crystal, symmetry, system, experimental value, method, remark, volume [Å³ per atom]
Zn4S3Se, Cm, -, -, MACE-MPA-0+D3(BJ) (machine-learned potential), -, 20.3
IrPt, P-3m1, 4 + 4 superlattice, -, CHGNet 0.3.0 (machine-learned potential), -, 15.1
orthorhombic ordered In₀.₅Al₀.₅Sb₀.₅P₀.₅, Pmm2, -, -, PET-OMat-S (machine-learned potential), -, 28.0
orthorhombic ordered K₂AgAs₀.₅P₀.₅, Amm2, 1/1 SL, -, PET-OMAD-S (machine-learned potential), -, 28.1
tetragonal ordered CdTe₀.₅Se₀.₅, P4/mmm, 3/3 SL, -, CHGNet 0.3.0 (machine-learned potential), doubtful: it relaxed to a cell whose proportions differ from the given one's by over 8%, 28.6
SrGaSi, Pmma, 1 + 1 superlattice, -, DFT (PBE), -, 24.2
orthorhombic ordered NbAs₀.₅P₀.₅, Pmm2, 1/1 SL, -, DFT (r2SCAN), -, 16.9
monoclinic HfSiO₄ (hafnium orthosilicate), P2₁/c, -, HfSiO4 (I41/amd): volume 10.73 Å³/atom (diffraction), SevenNet-l3i5+D3(BJ) (machine-learned potential), -, 10.0
rhombohedral ordered In₀.₅Al₀.₅Sb₀.₅As₀.₅, R3m, -, -, PET-OMAD-S (machine-learned potential), -, 28.6
CoPtAl2, P21, -, -, PET-OMat-S (machine-learned potential), -, 13.6
La6LuSc, Pmm2, 2 + 2 superlattice, -, DFT (PBEsol), -, 32.2
trigonal Co₃SiGe, P3m1, 2/2 SL, -, DFT (PBEsol), -, 12.0